Simulation summary

formula & space group & case & lab value & method & result \\
\hline
titanium molybdenum carbide (Ti₃MoC₄) & No. 166 & - & - & HSE06 hybrid DFT & volume per atom 10.0 Å³/atom \\
InGa₆P₃As₄ & No. 160 & (0001) plane strained biaxially by +2% & - & PET-OMAD-S+D3(BJ) (machine-learned potential) & volume per atom 22.3 Å³/atom \\
KBe4As3 & P4/mmm & - & - & PBEsol+D3 & formation energy from the elements -0.25 eV per atom \\
intermetallic MnPt₂Zn & No. 166 & - & - & MACE-MPA-0 (machine-learned potential) & formation energy from the elements -0.48 eV per atom \\
intermetallic Fe₂CoNi & No. 187 & - & - & GGA-PBEsol & formation energy from the elements 0.06 eV per atom \\
wurtzite boron phosphide & No. 186 & +6.75% [1-100]/[11-20] shear strain & unstrained BP (zinc blende, F-43m): band gap 2.0 eV & HSE06 hybrid DFT & theoretical band gap 0.86 eV \\
intermetallic Ni₃Pt & No. 194 & same cell size and shape as Ni₃Fe & unstrained Ni0.75Pt0.25 (alloy): saturation moment per atom 0.44 μB & HSE06 hybrid DFT & total magnetic moment per atom 0.74 μ_B/atom \\
orthorhombic-I HfO2 & Pbca & - & HfO2 (monoclinic, P21/c): smallest direct gap 5.61 eV (powder, 300 K, diffuse reflectance) & HSE06 hybrid DFT & theoretical direct band gap 6.188 eV \\